DFT-r2SCAN gives K2SbNbO6 (No. 6) (+4.5% shear strain between [100] and [010]) (remark: doubtful) a hole mass (harmonic mean over directions) of 1.272 m_e. DFT (LDA) predicts that Ga2AlN3 (No. 186) has a computed smallest direct gap of 2.511 eV. When Ga2AlN3 (alloy, P63mc) is measured, the band gap is 4.09 eV (film, photoluminescence peak). DFT-PBE predicts that Li2CuTeS3I (No. 8) (+1% biaxial strain in the (010) plane) has a computed smallest direct gap of 1.207 eV. rev-vdW-DF2 predicts that Ag5Cu2Al5 (P3m1) has a density of states within about 0.4 eV of the Fermi level of 0.316 states/eV per atom. DFT-PBE predicts that chalcopyrite AgInSe2 (at 1.5 GPa) has a volume of 28.0 Å³/atom. As measured, AgInSe2 (I-42d) at ambient pressure has a volume of 27.00 Å³/atom (diffraction). DFT-PBEsol predicts that AuSn2Sb2 (No. 41) (+1% biaxial strain in the (001) plane) (remark: doubtful) has a density of states within about 0.2 eV of the Fermi level of 0.484 states/eV per atom and an energy relative to the unstrained cell of 1.072 meV/atom. PBE+D4 gives Sr2AlSbO6 (No. 225) (+0.75% uniaxial strain along [110]) a mean electron mass of 0.25 m_e. DFT-PBEsol gives K2TaNbO6 (No. 123) (+2% biaxial strain in the (001) plane, other dimensions held) a lowest optical phonon at the zone centre (negative if imaginary) of -269.7 cm⁻¹, a mean electronic relative permittivity of 6.150 and a long-wavelength refractive index (mean over directions) of 2.480. Experimentally, KTa0.5Nb0.5O3 (alloy) has a refractive index of 2.275 (film, at 488 nm). LAK gives Ca2AsH (No. 187) (at 6 GPa) a hole mass (harmonic mean over directions) of 1.116 m_e. DFT-PBE gives Co2Ge (No. 62) a density of states within about 0.4 eV of the Fermi level of 1.019 states/eV per atom, a spin polarisation near the Fermi level of -30.02 % and a largest spin moment on one atom of 0.779 μB. DFT-PBE predicts that LiYF4 (No. 166) (remark: doubtful) has a hole mass (harmonic mean over directions) of 4.913 m_e. DFT-PBE gives In2GeS (No. 160) a lowest optical phonon at the zone centre (negative if imaginary) of 38.39 cm⁻¹. GFN1-xTB (tight binding) predicts that CuAu-ordered GaP0.5As0.5 has a shear modulus (Hill average) of 32.23 GPa, a Young's modulus (Hill average) of 82.57 GPa, an elastic constant C11 of 112.0 GPa, an elastic constant C12 of 31.28 GPa, an elastic constant C13 of 46.18 GPa and an elastic constant C33 of 94.39 GPa. DFT-PBE predicts that ordered W0.5Mo0.5O3 (No. 25) (at 5 GPa) has a volume of 13.9 Å³/atom. GLLB-SC predicts that SnGeSi8C10 (No. 6) (+1.8% shear strain between [001] and [010]) has a computed smallest direct gap of 2.114 eV. PBE+D3(BJ) gives CuC5N3H4S (No. 4) (at 4 GPa) a computed smallest direct gap of 1.179 eV.